Calculated properties

[optB86b-vdW] BAlPSb (#156): formation energy = -0.09 eV per atom
[PBE+U] CsBaVO3 (#64): formation energy = -2.44 eV per atom
[rev-vdW-DF2] Zr2WMoN4 (#8): formation energy = -1.09 eV per atom
[DFT (PBEsol)] HfN (hafnium nitride) (#194), starting model isostructural with NiAs: formation energy = -1.61 eV per atom; vs experiment: HfN (B1, Fm-3m): formation enthalpy = -88.2 kcal/mol (298 K)
[PET-MAD-S 1.6 (machine-learned potential)] CsTlTiCl6 (#156): formation energy = -1.89 eV per atom
[revPBE] LuPtNiSi2 (#107): formation energy = -0.75 eV per atom
[DFT (PBEsol)] MnPt2Co9 (#164): formation energy = 0.02 eV per atom
[revPBE] Pb6OS5 (#12) (remark: doubtful: it includes the strain energy of another functional's geometry): formation energy = -0.51 eV per atom
[r2SCAN meta-GGA] TiWSi4 (#38): formation energy = -0.17 eV per atom
[RPBE] CoPdSn4 (P4/mmm): formation energy = -0.09 eV per atom
[PBE+U] Gd2Fe14Zn3C2 (#12): formation energy = -0.04 eV per atom
[PET-OMAD-S (machine-learned potential)] Al3B5P8 (#156) (remark: doubtful: it includes the strain energy of another functional's geometry): formation energy = 0.04 eV per atom
[rVV10] HfPtSe4 (P2/m): formation energy = -0.74 eV per atom
[DFT (PBEsol)] Sr2ZrSnO6 (I4/m) (remark: doubtful: it includes the strain energy of another functional's geometry): formation energy = -2.86 eV per atom
[DFT (PBE)] Ti2CuAl (#123): formation energy = -0.24 eV per atom
[DFT (PBEsol)] CsRbGeI6 (#216): formation energy = -1.00 eV per atom
[PET-OMat-S (machine-learned potential)] TaCrP8 (#5): formation energy = -0.28 eV per atom
[PET-OMat-S (machine-learned potential)] YScIn2N4 (C2): formation energy = -0.77 eV per atom
[PBE+D3(BJ)] In4Se3S (#156): formation energy = -0.50 eV per atom
[r2SCAN meta-GGA] TaWTe4 (#187) (remark: doubtful: it includes the strain energy of another functional's geometry): formation energy = -0.22 eV per atom
[WC] Mn2FeCo9 (#123) (remark: doubtful: it includes the strain energy of another functional's geometry): formation energy = 0.08 eV per atom
[SevenNet-l3i5+D3(BJ) (machine-learned potential)] InAlO3 (#8): formation energy = -2.21 eV per atom
[vdW-DF] HgGeN2 (#187): formation energy = 1.00 eV per atom
[DFT (PBEsol)] YTaO4 (yttrium tantalate) (#115): formation energy = -3.18 eV per atom; vs experiment: YTaO4 (M' monoclinic, P2/c): formation enthalpy = -2067 kJ/mol (powder, 298 K, oxide melt solution calorimetry with literature oxide enthalpies)
[PET-OMat-S (machine-learned potential)] TiSiC2 (P63mc): formation energy = -0.08 eV per atom
[DFT-LDA] Hf4ZrN5 (#139): formation energy = -2.19 eV per atom
[DFT (PBE)] RbYOSe (Pmm2) (remark: doubtful: it includes the strain energy of another functional's geometry): formation energy = -1.96 eV per atom
[RPBE] HgZn7Te8 (Pm): formation energy = -0.41 eV per atom
[DFT (PBEsol)] Ta2CO (#187): formation energy = -1.27 eV per atom
[MACE-MPA-0 (machine-learned potential)] B5N2P2As (#8): formation energy = -0.19 eV per atom
[SevenNet-l3i5 (machine-learned potential)] Pb2Sc2Te5 (#8): formation energy = -0.79 eV per atom
[PET-OMAD-S (machine-learned potential)] GaIn2P2As (#156): formation energy = -0.24 eV per atom